[WC] SrMgSi (P4/nmm): density of states within about 0.2 eV of the Fermi energy = 0.101 states/eV per atom
[r2SCAN+rVV10] hexagonal ordered W0.75Mo0.25S2 (P-6m2), +1.5% biaxial strain in the (0001) plane: calculated band-gap energy = 0.69 eV; vs experiment: W0.75Mo0.25S2 (alloy, P63/mmc): optical gap 1.9 eV (1 layer, reflectance contrast at room temperature)
[PET-OMAD-S (machine-learned potential)] monoclinic HgCd3STe3 (Pm) (remark: without LO-TO splitting): highest Γ-point phonon frequency = 258 cm⁻¹
[LDA] hexagonal InNiAu (P63/mmc) (remark: doubtful: it includes the strain energy of another functional's geometry): E_form = -0.08 eV per atom
[PBEsol] YScInN3 (Imm2): density = 6.329 g cm⁻³, average nearest-neighbor distance = 2.284 Å, cell parameter a = 3.309 Å, length of lattice vector b = 4.694 Å, lattice constant c = 9.822 Å, ⟨d⟩ from the In site to its 6 NNs = 2.361 Å
[PET-OMat-S (machine-learned potential)] trigonal Ti2YSi2 (P-3m1): C44 = 47.77 GPa
[HSE06] SnTiO2Se (Pmm2), at 5 GPa: calculated band-gap energy = 0.00 eV
[HSE06] MoSSe, two-dimensional (2D) nanosheet: work function = 4.51 eV
[LDA] orthorhombic LiNa5S6 (Amm2), -2.25% biaxial strain in the (001) plane: average electron effective mass = 0.33 m_0
[PET-OMat-S (machine-learned potential)] tetragonal PdCoMn (I4mm): bulk modulus K = 143 GPa
[PBE+U] orthorhombic VInCa2O5 (Ima2): E_form = -2.72 eV per atom
[PBEsol] γ-TiH (P42/mmc), +3% biaxial strain in the (001) plane: volume per atom = 10.0 Å³ per atom
[PBE+U] hexagonal Zn3MnRbF9 (P-6c2): volume per atom = 19.3 Å³ per atom
[PBEsol] PdFe3 (Cmmm): volume per atom = 12.4 Å³ per atom; vs experiment: PdFe3 (Pm-3m): volume 13.91 Å³/atom (diffraction)
[WC] Zn2CdGa2GeO8 (Cm), -1.5% uniaxial strain along [010] (remark: doubtful): direction-averaged hole mass mh (harmonic mean) = 2.187 m_0
[PET-OMAD-S (machine-learned potential)] monoclinic Fe2Ti4O (C2/m), +1.5% biaxial strain in the (001) plane: ΔE vs. the undeformed cell = 4.810 meV per atom, mean in-plane stress σ∥ (positive = tensile) = 3.959 GPa
[optB88-vdW] TaWS2Se2 (P-6m2), +1.5% biaxial strain in the (0001) plane: density of states within about 0.2 eV of the Fermi energy = 0.472 states/eV per atom, ΔE vs. the undeformed cell = 6.643 meV per atom, mean in-plane stress σ∥ (positive = tensile) = 3.356 GPa
[PBE] B2 AlSc (Pm-3m): bulk modulus K = 76 GPa
[LDA] Janus PtSSe: C33 = 67.84 GPa, C44 = 55.89 GPa
[PBE] tetragonal Al2LuLaO6 (I-42m), +2% uniaxial strain along [110], other dimensions held: ΔE vs. the undeformed cell = 3.731 meV per atom, σ (uniaxial, tension positive) = 5.428 GPa
[PBE] tetragonal Pb4HgPt (I422): density of states within about 0.2 eV of the Fermi energy = 0.411 states/eV per atom
[PBE+D3(BJ)] TiSn3S2Se6 (P3m1), at 4.5 GPa: volume per atom = 21.6 Å³ per atom
[HSE06@PBE] rhombohedral CdB2HfO6 (R-3), +0.8% biaxial strain in the (0001) plane: calculated Eg (direct) = 6.231 eV
[PBE] LiBiTi2O6 (P4/mmm): calculated Eg (direct) = 2.346 eV